According to DFT (LDA), PtCoNi₆ (space group Pmm2, orthorhombic) has a calculated bandgap of 0.00 eV.

According to ωB97X, beta-RbCrCl3 (space group C2/m) has a calculated bandgap of 8.38 eV.

According to DFT-PBEsol, SnCl₂F (space group I4/mmm, tetragonal) (cell parameters taken from PbCl₂F) has a calculated bandgap of 1.40 eV.

According to MN12-SX, TaNbI6Br2 (space group C2) has a calculated bandgap of 1.05 eV.

At the DFT (r2SCAN) level, Y₄FeRuCo₂ (space group Pm, monoclinic) (+0.75% isotropic strain within the (010) plane) shows a calculated bandgap of 0.00 eV.

According to DFT (LDA), YPt₂Sn₂ (space group I4/mmm, tetragonal) has a calculated bandgap of 0.00 eV.

At the hybrid DFT (HSE06) level, U₄B₃C₅ (space group Pmm2, orthorhombic) (uniaxially strained by +2.4% along [100]) shows a calculated bandgap of 0.00 eV.

At the MVS level, C40 vanadium disilicide (uniaxially strained by +2% along [0001]) shows a calculated bandgap of 0.00 eV. As measured, unstrained VSi2 (P6222) has a band gap of 0 eV (a metal, no gap).

At the hybrid DFT (HSE06) level, YTaO4 (space group Cmc21) (-3% uniaxial strain along [001]) shows a calculated bandgap of 5.10 eV. Experimentally, unstrained YTaO4 (phase not stated) has an optical gap of 5.0 eV (luminescence excitation spectrum).

At the HISS level, TaAs (space group I41md) (+1% uniaxial strain along [100]) shows a calculated bandgap of 0.00 eV.

According to SCAN+rVV10, Sn₃PbO₈ (space group Pm, monoclinic) (-1% isotropic strain within the (001) plane) has a calculated bandgap of 0.87 eV.

At the DFT (r2SCAN) level, Cu₃Fe₂Co (space group Pm, monoclinic) (under 4 GPa pressure) shows a calculated bandgap of 0.00 eV.

At the hybrid DFT (HSE06) level, Ba2VO3H (space group Immm) (at 12 GPa) shows a calculated bandgap of 2.84 eV.

At the OFR2 level, Hg2PbBi5 (space group Cm) (+2.4% biaxial strain in the (010) plane) shows a calculated bandgap of 0.00 eV.

According to DFT (LDA), HfGeSeTe₃ (space group Cmc2₁, orthorhombic) has a calculated bandgap of 0.39 eV.

According to hybrid DFT (HSE06), In₂Ga₂BAs₅ (space group Imm2, orthorhombic) (20% unlike-species pairs, Imm2 ordering) has a calculated bandgap of 0.63 eV.

According to hybrid DFT (HSE06), Al5SiS4 (space group I4/m) (at 12 GPa) has a calculated bandgap of 0.00 eV.

According to DFT-PBEsol, orthorhombic barium metasilicate (+2.4% isotropic strain within the (001) plane) has a calculated bandgap of 4.59 eV.

At the HSE06+D3(BJ) level, 1T-hafnium ditelluride (space group P3̄m1, trigonal) (applied [112̄0]–[0001] shear of +1.2%) shows a calculated bandgap of 0.00 eV.

At the DFT (r2SCAN) level, Cd₂SiGeP₃As (space group P1, triclinic) shows a calculated bandgap of 1.42 eV.

At the hybrid DFT (HSE06) level, Sc6AsP2Sb3 (space group C2/m) (-0.5% biaxial strain in the (010) plane) shows a calculated bandgap of 0.00 eV.

At the r²SCAN+rVV10 level, HgMnF6 (space group C2/m) shows a calculated bandgap of 2.72 eV.

According to HISS, copper(I) phosphide (space group Pm3̄m, cubic) has a calculated bandgap of 1.60 eV.

At the hybrid DFT (HSE06) level, NaNbS₃ (space group Amm2, orthorhombic) shows a calculated bandgap of 0.17 eV.

According to DD-RSH-CAM, C18H10Cl2O2Se2 (space group P-1) (at 1 GPa) has a calculated bandgap of 2.55 eV.

According to hybrid DFT (HSE06), Ga₃Al₃N₄P₂ (space group P3m1, trigonal) (under uniaxial strain of -4.5% in the [112̄0] direction, other dimensions fixed) has a calculated bandgap of 0.00 eV.

At the HSE06+D3(BJ) level, C₂HgN₂O₂ (space group Cmce, orthorhombic) shows a calculated bandgap of 4.98 eV. Experiment gives it an optical gap of 4.4 eV (optical measurement).

At the hybrid DFT (HSE06) level, ZnSn₂Se₃ (space group Immm, orthorhombic) shows a calculated bandgap of 0.00 eV.

According to DFT (r2SCAN), Fe₁₃Ge₃ (space group Pm3̄m, cubic) has a calculated bandgap of 0.00 eV.

At the DFT (r2SCAN) level, TiMoRuIr₅ (space group Pmm2, orthorhombic) shows a calculated bandgap of 0.00 eV.

According to WC, lithium orthovanadate (space group P2/c, monoclinic) (cell parameters taken from Li₃NbO₄) has a calculated bandgap of 2.44 eV. Experimentally, unstrained Li3VO4 (Pmn21) has an optical gap of 3.87 eV (single crystal, UV-visible transmission edge).

At the TASK level, Mg2Ge (space group Pnma) (-1.6% biaxial strain in the (001) plane) shows a calculated bandgap of 0.00 eV. In the lab, unstrained Mg2Ge (Fm-3m) shows a band gap of 0.57 eV (0 K, indirect).